{"compound": "As3BFe21Ge4", "space_group": "P-3m1", "method": "DFT-r2SCAN", "largest atomic moment [μB]": 2.88, "magnetisation [T]": 1.82, "size of the spin polarisation at Fermi level [%]": 33, "lead of parallel spins over the best other order [meV per magnetic atom]": 16}
{"compound": "γ′-AlNi3", "space_group": "Pm-3m", "method": "DFT-r2SCAN", "volume [Å³/atom]": 11}
{"compound": "ZrCoAs (zirconium cobalt arsenide)", "space_group": "Pnma", "system": "(210)-oriented surface", "method": "DFT-r2SCAN", "adsorption energy of whole NH3 in r2SCAN [eV]": -1.27}
{"compound": "LaMgNaO6Te", "space_group": "P21", "method": "DFT-r2SCAN", "volume [Å³/atom]": 12}
{"compound": "ordered Mg0.25Zn0.75O", "space_group": "Pmn21", "system": "(010)-oriented surface, slab: large", "method": "the study of adsorption in HSE06+D4 (starting from r2SCAN's structures)", "remark": "at this coverage", "adsorption energy of H by HSE06+D4 [eV]": 0.32}
{"compound": "RbHgI3", "space_group": "P21/c", "method": "r2SCAN+rVV10", "elongation of the equilibrium shape": 1.23, "flatness of the equilibrium shape": 1.03, "share of the equilibrium shape on its main form of face [%]": 27, "mean surface energy of the equilibrium shape [J/m²]": 0.15, "formation energy of a 5 nm particle [eV per atom]": -0.848, "sphericity of the equilibrium shape": 0.92}
{"compound": "KTaN2 (potassium tantalum nitride)", "space_group": "R3", "method": "DFT-r2SCAN", "calculated band gap [eV]": 2.2, "lab value": "KTaN2 (Pbca): band gap 2.5 eV (powder, diffuse reflectance)"}
{"compound": "quartz (O2Si)", "space_group": "P3221", "method": "r2SCAN+rVV10", "shear modulus [GPa]": 45, "Young's modulus [GPa]": 100, "lab value": "shear modulus 45 GPa (quartz), Young's modulus 76 GPa (quartz, single crystal, whisker, along whisker axis)"}
{"compound": "Nb6AlPb intermetallic", "space_group": "P4/nmm", "method": "DFT-r2SCAN", "energy of formation [eV/atom]": 0.0}
{"compound": "InTi4N3 (indium titanium nitride)", "space_group": "P63/mmc", "method": "DFT-r2SCAN", "volume [Å³/atom]": 12}
{"compound": "O8Si3Sr2", "space_group": "P21/c", "method": "DFT-HSE06", "calculated least direct gap [eV]": 6.16}
{"compound": "KBa2VO5 (potassium barium vanadium oxide)", "space_group": "I4/mcm", "method": "DFT-r2SCAN", "net moment [μB/atom]": 0.0}
{"compound": "Ag5BiCs12CuTe24V5", "space_group": "P1", "system": "(011)-oriented surface", "method": "r2SCAN+rVV10", "surface energy [J/m2]": 0.2}
{"compound": "Ag2Cl4HfI2", "space_group": "P2/c", "method": "r2SCAN+rVV10", "density [g/cm³]": 4.91, "energy above competing phases [meV/atom]": 13, "cohesive energy [eV/atom]": 3.66}
{"compound": "BaCa8Cu6Hf16SeTe12Y4", "space_group": "P4/mmm", "method": "DFT-r2SCAN", "shear modulus [GPa]": 33, "Young's modulus [GPa]": 85}
{"compound": "Sr2ZnO3 (strontium zinc oxide)", "space_group": "Immm", "method": "DFT-HSE06", "calculated least direct gap [eV]": 2.47, "calculated band gap with spin-orbit coupling [eV]": 2.41}